DFT results

When Ga$_{5}$N$_{2}$As$_{3}$ (space group #160) is calculated with PET-OMat-S (machine-learned potential), the cell volume per atom is 18.7 Å³/atom.

When MnBr$_{3}$ (space group #148) (ferromagnetic (0001) planes stacked antiferromagnetically) is calculated with optPBE-vdW, the cell volume per atom is 28.7 Å³/atom.

When W3MoSi2 (space group Fmm2) (-2% uniaxial strain along [100]) is calculated with CHGNet 0.3.0 (machine-learned potential), the cell volume per atom is 14.6 Å³/atom.

When Hf4C2TeSe (space group P-6m2) is calculated with r2SCAN+rVV10, the cell volume per atom is 16.5 Å³/atom.

We ran r2SCAN meta-GGA on SrIrGe3 (space group I4mm) (+1.5% uniaxial strain along [110]) and found that its cell volume per atom is 20.4 Å³/atom.

When BaPd$_{2}$As$_{2}$ (space group #123) (pressurized to 3 GPa) is calculated with DFT (PBEsol), the cell volume per atom is 20.2 Å³/atom.

We ran DFT-LDA on MgMn2B2 (space group I4/mmm) and found that its cell volume per atom is 9.6 Å³/atom.

When BaSn$_{2}$Te$_{3}$ (space group #164) (ordering with P3m1 symmetry, 33% of pairs unlike) is calculated with HSE06 hybrid DFT, the cell volume per atom is 35.9 Å³/atom.

We ran PET-OMAD-S (machine-learned potential) on MgZr2ScRu2 (space group P4/mmm) and found that its cell volume per atom is 18.2 Å³/atom.

When TiSn$_{2}$O$_{6}$ (space group #162) is calculated with r2SCAN-L, the cell volume per atom is 11.4 Å³/atom.

We ran r2SCAN+D3(BJ) on CI$_{3}$F (space group #62) (pressurized to 6 GPa) and found that its cell volume per atom is 24.6 Å³/atom.

We ran r2SCAN meta-GGA on RbCaF$_{3}$ (space group #221) and found that its cell volume per atom is 17.7 Å³/atom. Experiment gives RbCaF3 (Pm-3m) a volume of 17.56 Å³/atom (diffraction).

When hexagonal Y$_{2}$O$_{3}$ (space group #164) (ε_[11$\bar{2}$0] = -3%, uniaxial) is calculated with DFT (PBEsol), the cell volume per atom is 13.2 Å³/atom. In the lab, unstrained Y2O3 (Ia-3) shows a volume of 14.81 Å³/atom (diffraction).

When Zr$_{4}$RuAlC$_{2}$ (space group #187) (pressurized to 4 GPa) is calculated with DFT (PBEsol), the cell volume per atom is 15.6 Å³/atom.

We ran r2SCAN+D4 on C$_{8}$H$_{10}$N$_{14}$O$_{4}$ (space group #2) ((001) in-plane biaxial strain of -1%) and found that its cell volume per atom is 9.6 Å³/atom. As measured, unstrained C8H10N14O4 (P-1) has a volume of 9.96 Å³/atom (150 K, diffraction).

We ran BEEF-vdW on WCl$_{3}$ (space group #221) and found that its cell volume per atom is 27.8 Å³/atom.

When Mg2Sn2HgTe5 (space group Cm) is calculated with r2SCAN meta-GGA, the cell volume per atom is 29.3 Å³/atom.

When ordered Sr$_{0.5}$Ca$_{0.5}$MgAg$_{2}$ (space group #25) ((010) in-plane biaxial strain of -1.2%) is calculated with DFT (PBEsol), the cell volume per atom is 23.2 Å³/atom.

When BaAg$_{2}$ (space group #65) is calculated with HISS, the cell volume per atom is 31.0 Å³/atom. Measurements on BaAg2 (Imma) find a volume of 28.16 Å³/atom (diffraction).

When CdB$_{2}$O$_{4}$ (space group #87) is calculated with HSE06 hybrid DFT, the cell volume per atom is 10.6 Å³/atom.

We ran r2SCAN+D3(BJ)-ATM on C10H8N2S2 (space group P21/c) (at 3 GPa) and found that its cell volume per atom is 9.2 Å³/atom. Experiment gives C10H8N2S2 (P21/c) at ambient pressure a volume of 10.94 Å³/atom (153 K, diffraction).

When Ag$_{5}$Se$_{2}$Cl (space group #12) is calculated with PET-OMat-S (machine-learned potential), the cell volume per atom is 22.1 Å³/atom.

When Pd6Se (space group R-3m) (-2% uniaxial strain along [1-100]) is calculated with DFT (PBEsol), the cell volume per atom is 14.9 Å³/atom.

We ran DFT (PBEsol) on Co$_{5}$Al (space group #189) ((0001) in-plane biaxial strain of +2%) and found that its cell volume per atom is 11.0 Å³/atom.

We ran DFT (PBEsol) on Ta2Ni5Pd5 (space group Pmmm) and found that its cell volume per atom is 13.2 Å³/atom.

When InSb (space group #53) is calculated with DFT (PBEsol), the cell volume per atom is 27.3 Å³/atom. When InSb (F-43m) is measured, the volume is 33.98 Å³/atom (diffraction).

When ordered Ti$_{2}$Mo$_{0.5}$W$_{0.5}$SeTe$_{5}$ (space group #8) is calculated with r2SCAN+rVV10, the cell volume per atom is 26.1 Å³/atom.

We ran r2SCAN meta-GGA on Sc$_{2}$Ti$_{2}$BiSb (space group #107) and found that its cell volume per atom is 21.6 Å³/atom.

When Mo$_{3}$CAs (space group #63) is calculated with N12, the cell volume per atom is 13.2 Å³/atom.

We ran DFT (PBEsol) on Cr$_{4}$Cu$_{2}$CN (space group #25) (ε_[001] = -0.75%, uniaxial) and found that its cell volume per atom is 10.1 Å³/atom.

When Ge$_{6}$Se$_{5}$Te (space group #12) (ε_[010] = +0.5%, uniaxial) is calculated with BEEF-vdW, the cell volume per atom is 25.3 Å³/atom.

When C22H8S6 (space group P-1) is calculated with rVV10, the cell volume per atom is 12.0 Å³/atom. When C22H8S6 (P-1) is measured, the volume is 12.17 Å³/atom (298 K, diffraction).